Computed values

At the PBEsol level, PbZnS2 (space group Cm) shows a directional harmonic mean hole mass ⟨1/m$_{h}$*⟩⁻¹ of 0.432 m0.
According to WC, silver gallium sulfide (space group P$\bar{4}$m2) (remark: doubtful: it includes the strain energy of another functional's geometry) has an E$_{f}$ of -0.48 eV per atom. As measured, AgGaS2 (I-42d) has a formation enthalpy of -302.8 kJ/mol (298 K, EMF).
At the PBE level, awaruite (Ni$_{3}$Fe) (biaxially strained by -1.2% in the (001) plane) shows a calculated E$_{gap}$ of 0.00 eV.
According to PBE, a 2D sheet of MnFeP$_{2}$S$_{6}$ has an average nearest-neighbor distance of 2.145 angstrom, an out-of-plane distance between the outermost atoms of 3.038 angstrom, a lattice constant a of 5.854 angstrom and an average of the 3 shortest interatomic distances from the S site of 2.323 angstrom.
At the r2SCAN level, GeSiO4 (space group P21) (at 12 GPa) shows a directional harmonic mean hole mass ⟨1/m$_{h}$*⟩⁻¹ of 1.605 m0.
According to r2SCAN+rVV10, VSnS2Se2 (space group P3m1) (+0.8% biaxial strain in the (0001) plane) has a density of states N(E) averaged over approximately E$_{F}$ ± 0.2 eV of 0.375 states/eV per atom, an electron spin polarization in an energy window around E$_{F}$ of 76.98 % and a highest spin moment of any atom of 1.420 Bohr magnetons.
At the MACE-MPA-0+D3(BJ) (machine-learned potential) level, BaSrPt2O6 (space group P-6m2) shows a mean atomic volume of 15.0 A^3/atom.
At the vdW-DF2 level, Zr$_{2}$CoNiIn (space group Cmmm) (biaxially strained by -1.5% in the (001) plane) shows a calculated E$_{gap}$ of 0.00 eV.
According to SCAN, Sn$_{2}$GePb (space group P3m1) has a density of states N(E) averaged over approximately E$_{F}$ ± 0.2 eV of 0.186 states/eV per atom and a ⟨v$_{F}$⟩ of 4.143 10⁵ m/s.
At the PBE level, aluminum niobate (space group Cmmm) (biaxially strained by +1% in the (001) plane) shows a lattice constant a of 6.496 angstrom, a unit cell dimension b of 6.651 angstrom, a c-axis length of 2.980 angstrom, a calculated density of 4.742 g/cm³, an average nearest-neighbor distance of 1.969 angstrom and a shortest Nb–neighbor distance in the first coordination shell of 1.994 angstrom.
According to PET-OMat-S (machine-learned potential), ordered Ta$_{0.5}$Nb$_{0.5}$C (space group P$\bar{6}$m2) has a mean atomic volume of 11.7 A^3/atom.
At the MACE-MPA-0 (machine-learned potential) level, TiCo2Ta (space group P4/mmm) (remark: not the ground state; without LO-TO splitting) shows a top zone-centre optical mode of 208 1/cm.
According to PET-OMat-S (machine-learned potential), La$_{3}$YSc$_{4}$O$_{12}$ (space group Im$\bar{3}$m) has a mean atomic volume of 13.4 A^3/atom.
At the r2SCAN level, antiferrodistortive europium titanate (biaxially strained by +2.4% in the (001) plane) (remark: doubtful) shows a density of states N(E) averaged over approximately E$_{F}$ ± 0.2 eV of 0.553 states/eV per atom and an electron spin polarization in an energy window around E$_{F}$ of 74.81 %.
At the PBE level, WOSe (space group P$\bar{6}$m2) (uniaxial strain ∥ [0001]: -4.5%) (remark: doubtful: so small a gap may close between the k-points) shows a calculated E$_{gap}$ of 0.02 eV.
At the PBE level, Au3In4Sn2 (space group P-3m1) (+2.25% uniaxial strain along [0001]) shows a density of states N(E) averaged over approximately E$_{F}$ ± 0.2 eV of 0.381 states/eV per atom.
At the PBEsol level, ordered Cd$_{0.25}$Mg$_{0.75}$F$_{2}$ (space group C2/m) shows an average of the 6 shortest interatomic distances from the Mg site of 2.008 angstrom.
According to PBE, HfTaNb$_{2}$Si$_{4}$ (space group Pmmm) has a density of states N(E) averaged over approximately E$_{F}$ ± 0.2 eV of 0.450 states/eV per atom.
At the GW (G0W0@PBE) level, aluminum arsenide (biaxially strained by -3% in the (001) plane) shows a calculated direct band gap of 2.613 eV. Experimentally, unstrained AlAs (zincblende, F-43m) has a smallest direct gap of 3.03 eV (300 K, excitonic gap, high impurity content, photoluminescence).
According to WC, PbSi$_{3}$ (space group R3m) has a calculated E$_{gap}$ of 0.00 eV.
At the MACE-MPA-0 (machine-learned potential) level, LaBi$_{3}$O$_{8}$ (space group Cm) (biaxially strained by +4.5% in the (100) plane) shows a mean atomic volume of 16.5 A^3/atom.
According to PBE, SnSiN$_{2}$O (space group Cc) has a θ$_{D}$^el of 458.5 K.
At the PET-MAD-S 1.6 (machine-learned potential) level, Sn$_{3}$GeSi$_{2}$N$_{8}$ (space group Pm) (biaxially strained by -2% in the (001) plane) shows a mean atomic volume of 13.4 A^3/atom.
At the PBEsol level, B2 cobalt aluminide shows a density of states N(E) averaged over approximately E$_{F}$ ± 0.2 eV of 0.407 states/eV per atom, a modulus of rigidity (Hill average) of 117.7 GPa, a Young's modulus (Voigt–Reuss–Hill average) of 294.1 GPa, a single-crystal elastic constant C11 of 301.4 GPa, a single-crystal elastic constant C12 of 142.1 GPa and a single-crystal elastic constant C44 of 153.0 GPa. When CoAl (Pm-3m) is measured, the Young's modulus is 294 GPa (B2).
According to r2SCAN, ordered Sn$_{0.25}$Si$_{0.75}$O$_{2}$ (space group P3) (biaxially strained by +3% in the (0001) plane) has a CBM effective mass of 0.76 m0.
At the PBE+D3(BJ) level, SiCO$_{4}$ (space group Cmmm) (remark: doubtful) shows a directional harmonic mean hole mass ⟨1/m$_{h}$*⟩⁻¹ of 1.659 m0.
At the rigid-ion Morse (force field) level, Zr3TiO8 (space group Pm-3m) shows a mean atomic volume of 10.8 A^3/atom.
At the PET-OMat-S (machine-learned potential) level, SnGe$_{3}$Si$_{2}$N$_{8}$ (space group Pm) shows an incompressibility of 139 GPa.
According to PBEsol, tantalum (space group Im$\bar{3}$m) has a mean atomic volume of 17.7 A^3/atom. As measured, Ta (Im-3m) has a volume of 18.01 Å³/atom (diffraction).
According to WC, KBaI$_{3}$ (space group R$\bar{3}$) has an E$_{f}$ of -1.98 eV per atom.
According to MACE-MPA-0 (machine-learned potential), LaIn$_{2}$BO$_{6}$ (space group R32) has an incompressibility of 97 GPa.
According to LDA, CdZnTe2 (space group R3m) (-1% biaxial strain in the (0001) plane) (remark: without LO-TO splitting) has a top zone-centre optical mode of 185 1/cm.